Within r2SCAN meta-GGA, Sr3B6O11F2 (space group P21) (remark: signs depend on the cell's orientation) is found to have a frequency-doubling coefficient d22 of 1.11 pm/V, a frequency-doubling coefficient d16 of -0.75 pm/V, a frequency-doubling coefficient d14 of -0.52 pm/V and a frequency-doubling coefficient d23 of -0.34 pm/V.
Within r2SCAN meta-GGA, DyGaPt (space group Pnma, No. 62) is found to have an a-axis resistivity at room temperature of 28 μΩ-cm, an electrical resistivity along the b axis at room temperature of 32 μΩ-cm and a c-axis resistivity at room temperature of 52 μΩ-cm.
N-type conduction in BaGaS4Y (space group P2_1/m, No. 11) was studied in r²SCAN + SOC, where its thermoelectric power at 900 K and a carrier density of 1e+18 cm⁻³ equals -583 μV/K, its thermoelectric power at 900 K and a carrier density of 1e+19 cm⁻³ equals -385 μV/K, its thermoelectric power at 900 K and a carrier density of 1e+20 cm⁻³ equals -196 μV/K and its thermoelectric power at 900 K and a carrier density of 1e+21 cm⁻³ equals -55 μV/K.
Within r2SCAN meta-GGA, CaFe2O4-type BaLa2O4 is found to have an average linear thermal expansivity at room temperature of 12.6 ppm/K, a direction-averaged linear thermal expansivity at room temperature from a full quasi-harmonic calculation of 13.2 ppm/K, a mean Gruneisen coefficient γ(300 K) of 1.52, a thermal pressure coefficient at room temperature of 3.1 MPa/K, a relative volume increase due to zero-point motion of 0.55 % of volume and a volume V at room temperature of 18.17 Å^3/atom.
Within r²SCAN + SOC, hole transport in antimony(III) sulfide (space group C2/m, No. 12) (remark: The undoped crystal's own electrons and holes change the coefficient by 10 μV/K or more up to 10¹⁸ per cm³ at 900 K, and the second set's often at heavier doping and lower temperature too. Those values hang on the gap, and on giving electrons and holes the same relaxation time. r2SCAN usually makes a gap too narrow. HSE06 gives these bands a gap of 1.55 eV) is found to have a thermoelectric power at 600 K and a carrier density of 1e+18 cm⁻³ of 641 μV/K, a thermoelectric power at 600 K and a carrier density of 1e+19 cm⁻³ of 443 μV/K, a thermoelectric power at 600 K and a carrier density of 1e+20 cm⁻³ of 252 μV/K and a thermoelectric power at 600 K and a carrier density of 1e+21 cm⁻³ of 100 μV/K.
Al2Ni6Y3 (space group Im-3m, No. 229) was studied in r2SCAN meta-GGA, where its Drude plasma frequency equals 2.2 eV, its Fermi velocity v_F (rms) equals 0.24 ×10⁶ m/s, its electronic density of states N(E_F) for both spin directions equals 0.51 per eV per atom, its electron-phonon coupling strength equals 0.29, its transport EPC parameter equals 0.27 and its λ_tr-weighted median phonon energy equals 19 meV.
Within r²SCAN+rVV10, kesterite-type Cu2GeTe4Zn (T = 300 K) is found to have a κ_ph ∥ a of 11 W/mK, a LTC along the b-axis of 11 W/mK and a κ_ph ∥ c of 9.9 W/mK. In the lab, it shows a thermal conductivity of 3.8 W/(m K) (295 K, less the electrons' part, lattice part).
Within r²SCAN + SOC, holes in SrMgNiH4 (space group P213) is found to have a thermoelectric power at 600 K and a carrier density of 1e+18 cm⁻³ of 808 μV/K, a thermoelectric power at 600 K and a carrier density of 1e+19 cm⁻³ of 610 μV/K, a thermoelectric power at 600 K and a carrier density of 1e+20 cm⁻³ of 412 μV/K and a thermoelectric power at 600 K and a carrier density of 1e+21 cm⁻³ of 213 μV/K.